Computed values

r²SCAN gives monoclinic Mg₂CdZnSe₄ (Cm, monoclinic) (-1.6% isotropic strain within the (001) plane) a cell parameter a of 15.23 angstrom, a unit-cell parameter b of 4.121 angstrom, a lattice parameter c of 7.318 angstrom, a crystal density of 4.394 g/cm³, an avg. NN distance rNN of 2.514 angstrom and a smallest first-neighbour distance of zinc of 2.459 angstrom. PBEsol predicts that tetragonal BaO (P4₂/mnm, tetragonal) has a lowest q = 0 optical phonon frequency ν_opt (minus sign if imaginary) of 29.36 1/cm, a mean clamped-ion dielectric constant of 3.606 and a long-wavelength refractive index n∞ averaged over polarisation directions of 1.899. Experiment gives BaO (Fm-3m) an electronic permittivity of 4 (square of refractive index). Experiment gives BaO (rock-salt, Fm-3m) a refractive index of 1.98 (at 589 nm). BLYP+D3(BJ)-ATM predicts that tetragonal Sr₂PtH₄ (I4/mmm, tetragonal) has a V/N of 14 Å^3/atom. r²SCAN gives Zn3In2O6 (R3m) a heat of formation of -1.6 eV/atom. r²SCAN gives orthorhombic MnAlF₅ (Immm, orthorhombic) (+0.8% isotropic strain within the (100) plane) a V/N of 12 Å^3/atom. Measurements on unstrained MnAlF5 (Cmcm) find a volume of 12.03 Å³/atom (diffraction). PET-OMat-S (machine-learned potential) gives trigonal PdAu₂AgIn (P3m1, trigonal) a lowest q = 0 optical phonon frequency ν_opt (minus sign if imaginary) of 60.32 1/cm. HSE06 predicts that monoclinic MgYCuP₂ (Cm, monoclinic) has a V/N of 19 Å^3/atom. LDA gives NiRh2Ga3 (P4/mmm) (on the lattice of IrRh2Ga3) an average DOS within approximately ±0.2 eV of the Fermi level of 0.531 states/eV per atom. r²SCAN gives trigonal In₄P₂AsSb (P3m1, trigonal) a V/N of 29 Å^3/atom. r²SCAN predicts that trigonal YAl₂S₃ (P3̄m1, trigonal) has an average DOS within approximately ±0.2 eV of the Fermi level of 0.322 states/eV per atom, a shear modulus (VRH average) of 58.40 GPa, a Hill Young's modulus EH of 142.3 GPa, an elastic stiffness constant C11 of 163.2 GPa, an elastic stiffness constant C12 of 36.98 GPa and an elastic stiffness constant C13 of 53.19 GPa. PET-MAD-S 1.6 (machine-learned potential) gives triclinic LiAgSc₂Se₃Te (P1, triclinic) a V/N of 29 Å^3/atom. HSE06 predicts that orthorhombic Y₂ScNiCu₂Al₃ (Amm2, orthorhombic) has a calculated energy band gap of 0.0 eV. r²SCAN gives SrScNiAs2 (I-4m2) a V/N of 22 Å^3/atom. rVV10 predicts that trigonal TaWV₂S₈ (P3m1, trigonal) (remark: without LO-TO splitting) has a highest-frequency Γ mode without LO–TO splitting of 403 1/cm. r²SCAN gives tetragonal AgSc₂AsSe₂ (I4̄m2, tetragonal) a calculated energy band gap of 1.3 eV. r²SCAN+rVV10 predicts that cubic NiGaAs (F4̄3m, cubic) has an average DOS within approximately ±0.2 eV of the Fermi level of 0.308 states/eV per atom, a Fermi-surface average of vF of 6.973 10⁵ m/s, a ħω_p (directional average) of 5.147 eV and a mean ρ0 × λ over crystal directions of 13.56 10⁻¹⁶ Ω m².